DFT results

crystal; symmetry; case; experimental value; method; volume [Å³ per atom]
Ag3PO4; C2/c; -2% biaxial strain in the (010) plane; unstrained Ag3PO4 (P-43n): volume 13.68 Å³/atom (diffraction); DFT-PBE; 14.3
CdHgSr4Ge2; R-3m; -3% (11-20) biaxial strain; -; DFT-PBEsol; 27.5
HfZrSnSe6; P3m1; -; -; r²SCAN+D3(BJ); 25.7
Sb2Se2Te; R3m; -; volume 28.79 Å³/atom (diffraction); PBE+D3(BJ); 27.9
rock-salt NaCl; Fm-3m; -; volume 21.99 Å³/atom (293 K, diffraction); revPBE; 24.4
AuPtCs2F6; Fm-3m; -; -; DFT-PBE; 19.6
ScN; P63/mmc; +1.5% biaxial strain in the (0001) plane; unstrained ScN (Fm-3m): volume 11.39 Å³/atom (diffraction); PET-OMat-S (machine-learned potential); 13.9
Ba2ZrTiO6; Pmm2; -1% biaxial strain in the (001) plane; -; SevenNet-0+D3(BJ) (machine-learned potential); 14.1